cesium rubidium magnesium antimonide (CsRbMg2Sb2) in No. 99
functional: hybrid DFT (HSE06)
computed band gap: 1.49 eV

orthorhombic LaScO3 in Pnma, +2.4% uniaxial strain along [010], other dimensions held
functional: GW (G₀W₀@r²SCAN)
computed smallest direct gap: 6.548 eV
lab value: unstrained LaScO3 (Pnma): band gap = 6.0 eV (onset of optical conductivity)

Fr2PI5 in I4mm
functional: PBE0
computed band gap: 3.27 eV

TaNiP in P-6m2
functional: DFT (r2SCAN)
remark: doubtful
resistivity at 300 K: 53.2 μΩ cm

ZrAuIn in F-43m, -2.25% biaxial strain in the (111) plane
functional: hybrid DFT (HSE06)
computed band gap: 0.61 eV

Cd7S5Se2 in No. 160
functional: DFT-PBEsol
elastic constant C13: 41.64 GPa
elastic constant C33: 92.50 GPa
elastic constant C44: 14.48 GPa
Poisson's ratio (Hill average): 0.368
longitudinal speed of sound in a polycrystal: 3.978 km/s
transverse speed of sound in a polycrystal: 1.819 km/s

francium indium sulfide (FrInS2) in No. 15
functional: MS1
hole mass (harmonic mean over directions): 1.670 m_e

Ru5Ge2Si3 in No. 123
functional: DFT-PBEsol
energy of formation: -0.55 eV per atom

Sc2O2IBr in No. 12
functional: vdW-DF2
remark: doubtful
hole mass (harmonic mean over directions): 0.915 m_e

intermetallic SrCd2Al3 in No. 191
functional: BEEF-vdW
volume: 23.3 Å³ per atom

PdSe2Br6 in No. 2, 3 GPa
functional: rVV10
volume: 26.7 Å³ per atom

copper zirconium telluride (Cu4ZrTe4) in No. 121
functional: PET-OMAD-S (machine-learned potential)
remark: without LO-TO splitting
top optical phonon: 248 cm⁻¹